DFT results

Formula  Symmetry  Case  Functional  Remark  Result  measured
YAlO3 (yttrium aluminum oxide)  R-3c  -  RPBE  -  computed energy gap 5.17 eV  -
ClFLi2  P4/mmm  -  GW (G0W0 from PBE)  -  computed energy gap 9.73 eV  -
KBiTi2O6  Fm-3m  -  r²SCAN  doubtful  hole eff. mass (directional harmonic avg.) 1.415 m_0  -
AlB5N3P3  Amm2  -  r2SCAN+rVV10  -  hole eff. mass (directional harmonic avg.) 0.247 m_0  -
NiAg3 intermetallic  Pm-3m  -  GGA-PBE  -  compression modulus 110 GPa  -
ScInAl2N4 (scandium indium aluminum nitride)  I-4  +1.2% uniaxial strain along [001]  GGA-PBEsol  -  computed lowest direct bandgap 2.757 eV  -
WTiO4 (tungsten titanium oxide)  Cmmm  -  PET-OMat-S (machine-learned potential)  doubtful: it relaxed to a cell whose proportions differ from the given one's by over 8%; without LO-TO splitting  highest-frequency Γ mode without LO–TO splitting 738 cm-1  -
Ga4TeSe2S  P3m1  -  r2SCAN+D4  -  compression modulus 30 GPa  -
Gd3Ag4Ge  I4/mcm  -  PBE+U  -  highest spin magnetic moment among all atomic sites 6.970 μB  -
HgZn4Te5 (mercury zinc telluride)  I-4  -  PET-OMat-S (machine-learned potential)  without LO-TO splitting  highest-frequency Γ mode without LO–TO splitting 169 cm-1  -
NiPtAl6 intermetallic  P-6m2  -  LAK  -  density of states N(E) averaged over approximately EF ± 0.2 eV 0.411 states/eV per atom  -
Cs2RbBiH6 (cesium rubidium bismuth hydride)  Fm-3m  -  WC  doubtful: it includes the strain energy of another functional's geometry  ΔEf -0.13 eV per atom  -
CuAl2-type FeZr2  -  +0.5% uniaxial strain along [100]  PET-OMat-S (machine-learned potential)  -  E(ε) − E(0) 0.097 meV/atom; uniaxial stress σ (positive in tension) 0.285 GPa  -
Nb2TiC3 (niobium titanium carbide)  Immm  -  PBE+rVV10L  -  density of states N(E) averaged over approximately EF ± 0.2 eV 0.331 states/eV per atom  -
ferroelectric LiNbO3  R3c  -1.5% biaxial strain in the (10-10) plane  GGA-PBEsol  without LO-TO splitting  highest-frequency Γ mode without LO–TO splitting 886 cm-1  unstrained LiNbO3 (R-3): highest zone-centre phonon = 738 cm⁻¹ (powder, Raman scattering)
InGa2As3 (indium gallium arsenide)  Imm2  on the lattice of InGa2P3  PET-OMat-S (machine-learned potential)  -  modulus of rigidity (Hill average) 28.84 GPa; Young's modulus E in the Hill approximation 78.66 GPa; Hill-averaged Poisson ratio 0.364; aggregate compressional wave velocity VP 4.790 km s⁻¹; transverse sound velocity vt of the polycrystalline aggregate 2.217 km s⁻¹; Debye temperature from elastic wave velocities 263.0 K  -